First-principles data

Calculations on orthorhombic HgO (Pmmn, no. 59) with DFT-PBEsol yield a calculated density of 10.21 g cm⁻³, a mean distance to the closest neighbouring atom of 2.033 angstrom, an a of 4.122 angstrom, a b lattice parameter of 11.33 angstrom, a lattice constant c of 4.525 angstrom and an average of the 4 shortest interatomic distances from the O site of 2.300 angstrom. Experimentally, HgO (montroydite, orthorhombic, Pnma) has a density of 11.14 g/cm³.
With M06-SX, we obtain for cubic Ag₃AsO₄ (P4̄3n, no. 218) (under biaxial strain of +3% in the (001) plane) a calculated VBM–CBM gap of 1.51 eV. As measured, unstrained Ag3AsO4 (P-43n) has a band gap of 1.6 eV (powder).
With DFT-HSE06, we obtain for rhombohedral La₂Ge₂Te (R3̄m, no. 166) an E_f of -1.23 eV atom⁻¹.
With DFT-r2SCAN, we obtain for triclinic ordered AgZnInSe₂.₅S₀.₅ (P1, no. 1) a volume of 25.6 Å³ per atom.
Calculations on rhombohedral Si₃C (R3m, no. 160) (at 7.5 GPa) with DFT (LDA) yield a volume of 13.3 Å³ per atom.
Calculations on tetragonal Ag₂ScBO₄ (I4̄, no. 82) (shear strain of +2.4% between the [100] and [001] directions) with DFT-r2SCAN yield a mean distance to the closest neighbouring atom of 1.765 angstrom, a shortest center-to-vertex distance in the B coordination polyhedron of 1.483 angstrom and a maximum first-shell B–neighbour separation r_max of 1.484 angstrom.
With DFT-HSE06, we obtain for tetragonal Ta₃Pb (P4/mmm, no. 123) (remark: without LO-TO splitting) a maximum zone-center phonon frequency (no LO-TO splitting) of 190 1/cm.
Calculations on GaAl4N3As2 (R3m) with DFT (LDA) yield a volume of 14.0 Å³ per atom.
Calculations on cubic MnGa (P2₁3, no. 198) (at the lattice parameters of MnSi) with DFT (LDA) yield a magnetic moment per atom of 0.99 μB per atom.
With DFT-PBEsol, we obtain for monoclinic Cs₂PbBr₄ (C2/m, no. 12) (under biaxial strain of +2% in the (010) plane) a volume of 39.4 Å³ per atom.
Calculations on MnIr3 (Pm-3m) with DFT-PBEsol yield a DOS within ~0.2 eV of EF of 0.902 states/eV per atom, an avg. Fermi velocity vF of 4.383 10⁵ m/s, a spin polarisation in the vicinity of the Fermi level of 45.28 % and a largest single-site spin moment (m_max) of 2.284 μB.
Calculations on tetragonal CaFe₂Si₂ (I4/mmm, no. 139) ([100] axis strained uniaxially by +1%) with DFT (LDA) yield a magnetic moment per atom of 0.53 μB per atom.
Calculations on tetragonal HfZrGa (P4/nmm, no. 129) with MACE-MPA-0 (machine-learned potential) (remark: without LO-TO splitting) yield a maximum zone-center phonon frequency (no LO-TO splitting) of 153 1/cm.
With DFT-PBEsol, we obtain for tetragonal BaCaMg (P4/nmm, no. 129) an electron-phonon resistivity at 300 K of 43.2 μΩ-cm.
With DFT-PBEsol, we obtain for L12 HfPt₃ (under biaxial strain of -0.75% in the (001) plane) a DOS within ~0.2 eV of EF of 0.064 states/eV per atom, a ΔE vs. the undeformed cell of 2.284 meV/atom and a half-trace of the in-plane stress tensor (compression negative) of -3.122 GPa.
Calculations on RbSrH2F (P4/mmm) with DFT (LDA) yield a lowest optical phonon frequency at Γ (imaginary shown as negative) of -114.2 1/cm, a one-third of the trace of the high-frequency dielectric tensor of 2.917, a long-wavelength index of refraction (isotropic average) of 1.708 and a birefringence Δn (ne − no) of -0.049.